crystal & space group & system & functional & remark & result & lab value \\
\hline
Nb$_3$WMo$_4$ & P4/mmm, #123 & V$_{Mo}^{0}$ (14-fold site), 32-atom cell, from the pure elements & optB88-vdW & doubtful: it includes the strain energy of another functional's geometry & E$_{form}$ 3.34 eV & - \\
Ca$_2$Cu$_7$Al$_3$ & P2/m, #10 & Si$_{Al}$ (next to 2 Al and 6 Cu), 1 in 6 & HSE06 & doubtful: it includes the strain energy of another functional's geometry & substitution energy E$_{sub}$ -0.03 eV & - \\
CaYSc$_2$Se$_4$ & P2/m, #10 & Y$_{Ca}^{0}$, 32-atom cell, from the pure elements & PBEsol & - & E$_{form}$ 0.29 eV & - \\
L12 TaRh$_3$ & - & - & PET-OMat-S (machine-learned potential) & - & cell volume per atom 14.7 Å³/atom & volume 14.38 Å³/atom (diffraction) \\
Ca$_3$Zn$_2$Ga(110) surface & P4/mmm, #123 & 7.6 Å film & LDA & doubtful & density of states within about 0.2 eV of the Fermi energy 0.757 states/eV per atom & - \\
Ca$_3$LaPt$_8$ & P3m1, #156 & V$_{Ca}^{0}$ (next to 4 Ca and 12 Pt), 36-atom cell & r²SCAN & - & mean radial shift ⟨Δr⟩ of the defect's first neighbours (negative if inward) -0.065 Å; greatest distance moved by any host atom 0.542 Å & - \\
BaCuAlSi$_2$ & I-4m2, #119 & - & optB86b-vdW & - & density of states within about 0.2 eV of the Fermi energy 0.244 states/eV per atom & - \\
SnSeTe & C2/m & (110) surface, 11.4 Å film & HSE12s+SOC & doubtful: this k-mesh is coarse for a metal & work function φ 4.89 eV & - \\
Al$_2$O$_3$ & P2$_1$/c, #14 & P$_{O}$ (site 1 of 3), 8.33% P & r²SCAN & - & calculated gap between the highest occupied and lowest unoccupied levels 0.000 eV & - \\
V$_{10}$Co(110) surface & C2/m, #12 & 7.7 Å film & HSE06 & - & work function φ 4.03 eV & - \\
WIr & - & (110) film, about 8 Å thick & r²SCAN & - & density of states within about 0.2 eV of the Fermi energy 0.798 states/eV per atom & - \\
Ti4CrCN4 & R3m & neutral C interstitial, 40-atom cell & r2SCAN+rVV10 & doubtful & total magnetic moment per cell 9.532 Bohr magnetons & - \\
CaLaGaSi & Amm2, #38 & Sn$_{Si}$, 1 in 7 & r²SCAN & - & density of states within about 0.4 eV of the Fermi energy 0.460 states/eV per atom & - \\
Y$_2$CoZn & P4/mmm, #123 & - & MACE-MPA-0 (machine-learned potential) & - & E$_f$ -0.26 eV per atom & - \\
CrPt$_7$ & Fm-3m, #225 & Fe$_{Pt}$ (next to 12 Pt), 3.57% Fe & r²SCAN & - & density of states within about 0.4 eV of the Fermi energy 1.154 states/eV per atom; spin polarization near the Fermi level 23.77 %; total magnetic moment per cell 19.27 Bohr magnetons; max. atomic spin moment m$_s$ 3.546 Bohr magnetons & - \\
ZnCN2 & R-3m & (11-20) surface, 9.7 Å film & HSE06 & - & E$_{surf}$ 0.37 J m-2 & - \\
Cu$_2$SiS$_3$ & Cmc2$_1$, #36 & Zn$_{Cu}$, 1 in 12 & PBEsol & doubtful & total magnetic moment per cell 0.445 Bohr magnetons; max. atomic spin moment m$_s$ 0.033 Bohr magnetons & - \\
Rh(0001) surface & R-3m, #166 & 4.4 Å film & MEAM (force field) & - & E$_{surf}$ 2.55 J m-2 & - \\
ordered Cd$_{0.4}$Hg$_{0.2}$Zn$_{0.4}$Se(11-20) surface & R3m, #160 & 6.3 Å film & LDA & - & calculated E$_{gap}$ 1.33 eV & - \\
MoPd$_{12}$(001) surface & Im-3, #204 & 11.0 Å film & HSE06 & - & work function φ 4.93 eV & - \\
TaV$_4$Mo$_5$(101) surface & P4/mmm, #123 & 9.0 Å film & r²SCAN & - & mean NN distance 2.553 Å; slab thickness d between the centres of the outermost atoms 8.125 Å; shortest interatomic distance 2.433 Å & - \\
MgIn$_2$SiO$_6$ & I4/m, #87 & - & PBEsol & - & maximum zone-centre vibrational frequency of the computational cell 914.0 cm-1 & - \\
BaV$_2$F$_6$(11-20) surface & P-31m, #162 & 11.0 Å film & HISS & not the ground state & electron affinity (EA) 1.58 eV & - \\
stannite-type Cu$_2$HgSiTe$_4$ & - & - & evGW0@r2SCAN & - & calculated largest E$_g$ near the Fermi energy 0.412 eV; calculated gap between the highest occupied and lowest unoccupied levels 0.412 eV & - \\